Simulation summary

Within DFT-LDA, Hf3N (P6322) is found to have a V/N of 17 Å3/atom.

rhombohedral Pb3Si4 (R-3m) was studied in PET-MAD-S 1.6 (machine-learned potential), where its bulk elastic modulus equals 54 GPa.

Within HSE06+D3, triclinic GaCl2I (P-1) (at p = 2 GPa) is found to have a calculated VBM–CBM gap of 4.2 eV.

Within HSE, RbAuSe (Cmcm) is found to have a mass density of 5.781 g/cm3, a mean nearest-neighbour (NN) spacing of 2.788 Å, an a of 6.921 Å, a cell parameter along the b axis of 8.446 Å, a length of lattice vector c of 7.104 Å and an avg. NN distance at the Rb site (13 neighbors) of 3.855 Å. When RbAuSe (Cmcm) is measured, a = 6.782, b = 8.332, c = 6.744 Å (diffraction, on the paper's own axes).

Zn2Ge2PAs3 (C2) was studied in HSE, where its calculated VBM–CBM gap equals 1.3 eV.

Within r²SCAN, K3Hf2ZrTe6 (Cm) is found to have an enthalpy of formation of -1.1 eV per atom.

Within PBEsol+U, MgCuO2 (Cmme) (+3% uniaxial strain along [010]) is found to have a DOS near EF (about ±0.2 eV) of 0.256 states/eV per atom.

Within r²SCAN, BaSrCu2Ga2 (P-3m1) (on the lattice of BaSrPd2Ga2) (remark: doubtful) is found to have a c-axis Drude plasma frequency of 3.363 eV.

Within rSCAN, rhombohedral CuSnS3 (R-3) (-2.25% axial strain in the [0001] direction) is found to have a calculated VBM–CBM gap of 0.0 eV.

Within r²SCAN, MgAg2SnSe4 (P-42m) (-1.5% uniaxial strain along [001]) is found to have an a of 5.970 Å, a length of lattice vector c of 6.131 Å, a mass density of 5.127 g/cm3, a mean nearest-neighbour (NN) spacing of 2.587 Å, a smallest first-neighbour distance of silver of 2.640 Å and a longest Ag bond length in the first coordination shell of 2.640 Å.

Within revPBE0, hexagonal ordered Mg0.75Cd0.25O (P-6m2) is found to have a calculated VBM–CBM gap of 3.9 eV.

rhombohedral Sc2GeTe (R-3m) was studied in r²SCAN, where its mass density equals 5.149 g/cm3, its mean nearest-neighbour (NN) spacing equals 2.800 Å, its a equals 4.013 Å, its length of lattice vector c equals 20.13 Å and its avg. NN distance at the Te site (6 neighbors) equals 2.997 Å.

Within r²SCAN, tetragonal SnMo2CGe2 (I-4m2) is found to have a C33 of 198.9 GPa, a C44 of 39.55 GPa and a Poisson's ratio (Voigt–Reuss–Hill average) of 0.416.

monoclinic PbZn3Hg2S5Se (Cm) was studied in HSE, where its V/N equals 24 Å3/atom.

NbB4 (P63/mmc) was studied in r²SCAN, where its DOS near EF (about ±0.2 eV) equals 0.270 states/eV per atom.

orthorhombic Cs2SI2Cl2Br2 (Fmmm) was studied in PET-MAD-S 1.6 (machine-learned potential), where its Debye temperature from elastic constants equals 148.2 K.

Within r²SCANh, rhombohedral Na2PbSnCl6 (R3) is found to have a calculated VBM–CBM gap of 4.3 eV.

rhombohedral ordered NaMg0.5Hg0.5F3 (R3) (uniaxially strained by +1% along [1-100], zero transverse strain) was studied in G0W0+BSE, where its binding energy of the first direct exciton equals 1.797 eV, its lowest dipole-allowed exciton energy equals 4.929 eV and its n_BSE(589 nm) equals 1.523.

Within r²SCAN, Heusler MnCo2Sn ((001) in-plane biaxial strain of -1.5%) is found to have a V/N of 13 Å3/atom. In the lab, unstrained MnCo2Sn (Fm-3m) shows a volume of 13.57 Å³/atom (diffraction).

Ba2Rh2Si3Ge3 (C2) (-2.25% uniaxial strain along [001]) was studied in r²SCAN, where its calculated VBM–CBM gap equals 0.0 eV.

tetragonal TaP (tantalum phosphide) (I41md) (-3.6% axial strain in the [001] direction) was studied in PET-MAD-S 1.6 (machine-learned potential), where its strain energy equals 12.34 meV atom⁻¹ and its uniaxial stress σ (positive in tension) equals -7.448 GPa.

InGa2Al2N5 (Cm) was studied in r²SCAN, where its V/N equals 12 Å3/atom.

Within MS-PBEl, tetragonal Mg3RhAg2 (P4/mmm) is found to have a V/N of 17 Å3/atom.

tetragonal CsCuC2 (P4/mmm) was studied in r²SCAN, where its V/N equals 28 Å3/atom.